Calculated properties

When monoclinic FeSb8(BF4)7F36 [Pm] is calculated with hybrid DFT (HSE06), the calculated band gap is 1.95 eV.

When monoclinic Bi3AsSe3 [P21/m] is calculated with r²SCAN+rVV10, the energy of formation is -0.27 eV/atom.

When rhombohedral AlO(OH) [R3m] is calculated with r²SCAN+rVV10, the shear modulus is 67 GPa and the Young's modulus is 172 GPa. When AlO(OH) (Pmn21) is measured, the shear modulus is 145.2 GPa (single crystal, Brillouin scattering).

When the (10-12) surface of MoRu7 [P-6m2] is calculated with DFT (r2SCAN), the surface energy is 3.17 J/m2.

When triclinic Li2Mg3Ni2AlO8 [P-1] is calculated with r²SCAN+U, the largest atomic moment is 1.69 μB, the magnetisation is 0.25 T and the lead of parallel spins over the best other order is 2 meV per magnetic atom.

When cubic zinc vanadium oxide (Zn3V2O8) [P4332] is calculated with DFT (r2SCAN), the volume is 11.1 Å³/atom.

When orthorhombic cerium cobalt silicide (CeCoSi2) [Cmcm] is calculated with DFT (r2SCAN) (remark: the magnetic order is undecided), the net moment is 0.00 μB/atom.

When tetragonal intermetallic HfRuIrIn [P42/mmc] is calculated with DFT (r2SCAN), the net moment is 0.00 μB/atom.

When the (100) facet of monoclinic LaBiOS2 [C2/m] is calculated with r²SCAN+D4, the ionization energy is 5.33 eV.

We ran DFT (r2SCAN) on cubic Ag2Sb2O7 [Fd-3m] and found that its density is 6.99 g/cm³, its energy above competing phases is 23 meV/atom, its cohesive energy is 3.79 eV/atom and its states at Fermi level is 0.32 per eV per atom.

When Lu15MgTi7SbO40 [P1] is calculated with r²SCANh, the density is 7.00 g/cm³ and the energy above competing phases is 87 meV/atom.

When the (112) facet of orthorhombic BaSrBiInS5 [Cmc21] is calculated with r²SCAN+rVV10, the surface energy is 0.73 J/m2.